Calculated properties

Nb3TiO8 (C2/m, no. 12) | rSCAN | DOS within ~0.4 eV of EF: 0.423 states/eV per atom | spin polarization P close to the Fermi level: 39.25 %
V2ZrTi2N5 (Cm, no. 8) | PBE | average volume per atom: 9.9 Å³ per atom
YCoGa5 (P4/mmm, no. 123) | PBE | a: 4.230 angstrom | lattice parameter c: 6.835 angstrom | calculated density: 6.740 g cm⁻³ | mean distance to the closest neighbouring atom: 2.624 angstrom; vs experiment: a = 4.213, c = 6.793 Å (HoCoGa5-type tetragonal, single crystal, 296 K, single-crystal X-ray diffraction)
cubic Hf3N4 (I-43d), +2% biaxial strain in the (111) plane | PBE | me*: 0.42 m_e